DFT results

Task: estimate the HSEsol result for Na2SiO3 (space group Cmc21).
Answer: enthalpy of formation -2.5 eV atom⁻¹
As measured, it has a formation enthalpy of -2.7 eV/atom (298 K, Kubaschewski's thermochemical tables).

Task: estimate the HSE result for Sn$_{2}$GeSi (space group I$\bar{4}$2d, no. 122).
Answer: enthalpy of formation 0.1 eV atom⁻¹

Q: What does revTPSS give for V$_{5}$Ge (space group P4$_{2}$/mmc, no. 131)?
A: The enthalpy of formation is -0.3 eV atom⁻¹.

Task: estimate the vdW-DF3-opt2 result for MgTe (space group F-43m).
Answer: enthalpy of formation -0.9 eV atom⁻¹
As measured, MgTe (P63mc) has a formation enthalpy of -208 kJ/mol (powder, tabulated experimental enthalpy).